First-principles data

| compound | symmetry | system | expt. | method | remark | result |
|---|---|---|---|---|---|---|
| filled skutterudite CaRu₄As₁₂ | - | - | - | r²SCAN | - | D_calc 7.18 g cm⁻³; E_hull (compound itself excluded from the hull) 23 meV per atom; cohesive energy per atom 4.08 eV atom⁻¹; density of states at the Fermi level 0.32 per eV per atom |
| ZnGa₂GeAs₄ | I4̄2m, No. 121 | - | - | HSE06 | - | computed VBM–CBM gap 1.27 eV |
| intermetallic Ti₂Be₃Zn(101̄3) | P6₃/mmc, No. 194 | - | - | r²SCAN | - | E_surf 2.28 J/m² |
| orthorhombic BaZn₂As₂(001) | - | - | - | r²SCAN | on (001), next to As and Ba | dissociation barrier of adsorbed H₂ (r2SCAN) 0.56 eV; dissociative adsorption barrier of gas-phase H₂ (r2SCAN) 0.478 eV; E_TS for H₂ dissociation in r2SCAN 0.48 eV |
| strontium niobium vanadium nitride Sr₃₂NbV₇N₃₂ | P1, No. 1 | - | - | r²SCAN | - | volume per atom 18.8 A^3/atom |
| strontium gallium oxide Sr₂Ga₆O₁₁ | Pnnm, No. 58 | (011) facet | - | r²SCAN | may be polar | E_surf 1.44 J/m² |
| lanthanum bismuth oxide La₃BiO₆ | I2₁3, No. 199 | - | - | derived from HSE06, and from the study of self-trapping (r2SCAN, with the carrier's self-interaction removed), with any spin-orbit correction | - | computed electron polaron level relative to the valence band maximum, with any spin-orbit correction to E_g 1.20 eV |
| α-Fe2O3 | R-3c | - | volume 10.09 Å³/atom (diffraction) | r2SCAN+U+rVV10 | - | volume per atom 10.1 A^3/atom |
| alpha-MnMoO4-type chromium vanadate(110) | C2/m, No. 12 | - | - | r2SCAN+U | - | H₂O adsorption energy (ΔE_ads) at a cationic metal or metalloid center -1.02 eV; CO adsorption energy (ΔE_ads) at a cationic metal or metalloid center -0.65 eV; ΔΔE_ads(CO − H₂O) at a metal/metalloid ion site 0.37 eV |
| intermetallic PdSn | Pnma, No. 62 | - | - | r²SCAN | - | E_f -0.51 eV atom⁻¹ |
| La₁₁Y₁₂SbO₂₄(O₂)₁₂ | Cm, No. 8 | - | - | r²SCAN | - | E_f -3.06 eV atom⁻¹ |
| Au₃(NO₂)₄(NO₃)₁₆As | P1̄, No. 2 | - | - | HSE06+D3 | - | E_f -0.15 eV atom⁻¹ |
| SrRh3Ge2 | P6/mmm | (30-31) surface | - | r2SCAN+rVV10 | - | E_surf 1.77 J/m² |
| scandium hafnium nitride ScHf₅N₄ | C2/m, No. 12 | - | - | r²SCAN | - | shear modulus 118 GPa; E-modulus 297 GPa |
| intermetallic TaMn₃(331) | Fm3̄m, No. 225 | - | - | r²SCAN | - | workfunction 4.04 eV |
| copper aluminum selenide CuAl₅Se₈ | F4̄3m, No. 216 | - | - | DD-RSH-CAM with spin-orbit coupling | - | computed VBM–CBM gap 1.90 eV |
| calcium vanadium oxide CaV₃O₆ | Immm, No. 71 | - | - | HSE06 | - | computed VBM–CBM gap 1.44 eV |
| AgSbSe | Pnma, No. 62 | interstitial H atom (Hᵢ) | - | r2SCAN+rVV10, against HSE06's band edges | - | deepest defect transition level, from the nearer of the VBM and CBM 0.29 eV; donor energy level below the bottom of the conduction band 0.29 eV; E_A − E_V 0.32 eV; H⁺ interstitial formation energy at the valence band edge 1.43 eV |
| BiSb7F40 | P-1 | - | - | rev-vdW-DF2 | - | computed VBM–CBM gap 2.43 eV |
| Hg₇Cd₈TcTe₈S₈ | P1, No. 1 | - | - | r2SCAN+rVV10 | - | volume per atom 29.6 A^3/atom |
| ordered InSb₀.₅As₀.₅ | P4̄m2, No. 115 | interstitial Ni atom (Niᵢ) | - | the study of a defect (r2SCAN+rVV10, against HSE06's band edges) | - | formation energy of the defect with the Fermi level at mid-gap, under growth conditions that favour it 1.64 eV; formation energy of the interstitial with the Fermi level at midgap, referenced to the pure element 1.32 eV |
| TiNb4C4 | C2/m | - | - | r²SCAN | - | volume per atom 12.1 A^3/atom |
| intermetallic ZrAu₃ | Pmmn, No. 59 | - | - | r2SCAN+rVV10 | - | shear modulus 52 GPa; E-modulus 142 GPa |
| 6H-SrIrO3 | C2/c | - | - | r²SCAN | - | D_calc 8.57 g cm⁻³; E_hull (compound itself excluded from the hull) 37 meV per atom; cohesive energy per atom 5.30 eV atom⁻¹; density of states at the Fermi level 0.40 per eV per atom |
| Hg₃TeS₂ | Cc, No. 9 | neutral Hg vacancy (V_Hg) | - | r2SCAN+rVV10 | - | net magnetic moment of the vacancy supercell relative to the pristine supercell 0.00 Bohr magnetons |
| K₂Se₂O₇ | C2/c, No. 15 | - | - | HSE06 | - | computed VBM–CBM gap 5.37 eV |
| intermetallic Fe₆CoAl | P4/mmm, No. 123 | - | - | r²SCAN | - | average formation energy E_f for a vacancy set 1.63 eV |
| Sc₂TeS₂ | Immm, No. 71 | - | - | r²SCAN | - | volume per atom 25.2 A^3/atom |
| ruthenium boride Ru₂B₃ | P6₃/mmc, No. 194 | (112̄8) facet | - | LDA | - | workfunction 4.88 eV |
| potassium dysprosium oxide KDyO₂ | R3̄m, No. 166 | - | - | r²SCAN | - | volume per atom 16.0 A^3/atom |
| intermetallic RhPd₇ | Fm3̄m, No. 225 | - | - | r²SCAN | - | volume per atom 14.9 A^3/atom |
| platinum selenide Pt₅Se₄ | P2₁/c, No. 14 | - | - | r²SCAN | - | computed VBM–CBM gap 0.00 eV |